SrAl2Te4 [I422] by r²SCAN+rVV10 => total magnetic moment per atom 0.00 Bohr magnetons per atom
(112)-oriented FeIr3 surface [I4/mmm] by r2SCAN meta-GGA => electron work function 5.23 eV
YSc5N6 [C2/m] by HSE06 hybrid DFT => calculated bandgap energy 0.95 eV
Fe7Co24Pd [Pm-3m] by r2SCAN meta-GGA => formation energy per atom 0.01 eV per atom
RbNaHg4 [P6/mmm] by r²SCAN+rVV10 => mass per unit volume 8.71 g/cm3, energy relative to the most stable decomposition products 0 meV/atom, cohesion energy 1.09 eV per atom, density of states at the Fermi energy 0.36 per eV per atom
ThFe3Al2 [Cmmm] by r2SCAN meta-GGA => cell volume per atom 16.6 Å3/atom
CaTeF6 [Fm-3m] by r²SCAN+rVV10 => formation energy per atom -2.89 eV per atom
B1 ScN by r²SCAN+rVV10 => cell volume per atom 11.3 Å3/atom; vs expt.: volume 10.94 Å³/atom (diffraction)
wurtzite GaN [P63mc], neutral Ga vacancy by r2SCAN meta-GGA => ΔM_tot per vacancy 3 μB
Hf2TiNbO [P4/mmm], no spin by r2SCAN meta-GGA => cell volume per atom 16.6 Å3/atom
La2BiMn6Rh7O24 [R-3] by HSE06 hybrid DFT => mass per unit volume 7.36 g/cm3, energy relative to the most stable decomposition products 53 meV/atom
In2AlP3 [I-4m2], Cu_{Al} defect by r²SCAN, against HSE06's band edges => distance of the deepest charge transition level from the closer band edge 0.97 eV
Li4Ni3Fe3W2O16 [Cm] by r²SCAN+U => total magnetic moment per atom 0.14 Bohr magnetons per atom
CoSn(PO4)2 [P2_1/m] by r²SCAN+U => formation energy per atom -2.17 eV per atom
Fe13Zn3 [Amm2] by r2SCAN meta-GGA => mass per unit volume 7.93 g/cm3, energy relative to the most stable decomposition products 26 meV/atom, cohesion energy 4.05 eV per atom, density of states at the Fermi energy 0.61 per eV per atom
(001)-oriented TaNi5Zn2 surface [I4/mmm], no spin by r2SCAN meta-GGA => electron work function 4.22 eV
BaCaTi2O6 [Amm2] by HSE06 hybrid DFT => calculated minimum vertical gap between the valence and conduction bands 4.52 eV, bandgap calculated with spin–orbit coupling (SOC) 3.73 eV, mass per unit volume 4.80 g/cm3, energy relative to the most stable decomposition products 22 meV/atom
Lu2MgSe4 [Fd-3m], (111) surface by r²SCAN+rVV10 => surface energy 0.87 J m⁻²
Cu2ZnGeTe3S [Cm] by r²SCAN+rVV10 => degree of elongation of the equilibrium particle shape 1.04, particle flatness (Wulff model) 1.056, area fraction of the dominant facet family in the Wulff shape 18 %, Wulff-averaged surface energy 0.53 J m⁻², 5 nm particle formation energy -0.166 eV per atom, Wadell sphericity of the Wulff polyhedron 0.96
(111)-oriented Mg6Pt surface [Cmcm] by r2SCAN meta-GGA => surface energy 0.90 J m⁻²
(201)-oriented ScTi3N4 surface [Cmmm] by RPBE (remark: on (201), O next to Sc, H to N and Sc) => RPBE energy barrier for H2O dissociation from the molecularly adsorbed state 0.26 eV, DFT-RPBE transition state energy for dissociative chemisorption of H2O -0.12 eV
(170)-oriented DyCoCd surface [Cmcm] by r2SCAN meta-GGA => electron work function 3.71 eV
HfTiIr [Imma] by r2SCAN meta-GGA => formation energy per atom -0.84 eV per atom
SrIn2Te2Se2 [Cccm] by r²SCAN+rVV10 => formation energy per atom -1.02 eV per atom